* K3TiNb2O9 [P-3m1], neutral Ti-on-Nb antisite defect, 30-atom cell, from the pure elements: MACE-MPA-0 (machine-learned potential) formation energy 1.01 eV
* Bi2O2Te [I4/mmm], Ge substituting for Te, 1 in 5: r2SCAN+SOC (remark: doubtful: it includes the strain energy of another functional's geometry) substitution energy 1.76 eV
* Cu2GeTe3 [Cm]: DFT-r2SCAN bulk modulus 55 GPa
* Ta2Nb2CN [P3m1], (11-20) surface plane, 6.2 Å film: DFT-PBEsol surface energy 3.34 J/m2
* Pt4Pd3 [Immm], (100) surface plane, 5.5 Å film: DFT-r2SCAN mean distance to the nearest neighbour 2.657 Å, distance between the film's outermost nuclei 4.380 Å, shortest distance between two atoms 2.628 Å
* Sc2S [P4/nmm], (110) surface plane, 10.2 Å film: DFT-r2SCAN mean distance to the nearest neighbour 2.505 Å, distance between the film's outermost nuclei 8.110 Å, shortest distance between two atoms 2.472 Å
* magnesium telluride [F-43m]: DFT-PBEsol theoretical widest gap near the Fermi level 2.346 eV, theoretical gap between filled and empty levels 2.346 eV; vs measured: band gap = 3.5 eV (quoted in the Experimental column of Table 1)
* PbHfO3 [R-3], (11-20) surface, 5.6 Å film: DFT-PBEsol surface energy 0.83 J/m2
* PtRh2S4 [I41/amd]: DFT-PBEsol density of states within about 0.4 eV of the Fermi level 0.513 states/eV per atom
* NdZnAsO [P4/nmm], (100) surface, 8.0 Å film: DFT-PBEsol mean distance to the nearest neighbour 2.325 Å, distance between the film's outermost nuclei 6.196 Å, shortest distance between two atoms 2.161 Å
* Ti8C4O3 [C2/m], Ge substituting for C (site 3 of 3), 1 in 8: N12 (remark: doubtful: it includes the strain energy of another functional's geometry) substitution energy 3.65 eV
* InGeI3 [Cmcm], (110) surface plane, 16.5 Å film: DFT-r2SCAN (remark: doubtful: the cells may differ in a second way, such as a distortion that only some of them made, so their differences needn't come from the stated change) theoretical band gap 2.05 eV
* Sr2CoNbO6 [Fm-3m], neutral Co-on-Nb antisite, 40-atom cell, from the pure elements: r2SCAN+rVV10 formation energy 9.17 eV
* La5Ag2Sn [I4/mcm], Y-for-La substitution (12-fold site), 1 in 20: DFT-HSE06 substitution energy -0.02 eV
* Sr2Au3Al6 [P31m], La-for-Sr substitution, 1 in 6: DFT-HSE06 density of states within about 0.4 eV of the Fermi level 0.341 states/eV per atom
* Sr3Rh4Bi4 [I-42m], Cu-for-Rh substitution, 1 in 12: DFT-PBEsol density of states within about 0.4 eV of the Fermi level 0.759 states/eV per atom, net spin moment of the cell 0.000 μB, largest spin moment on one atom 0.000 μB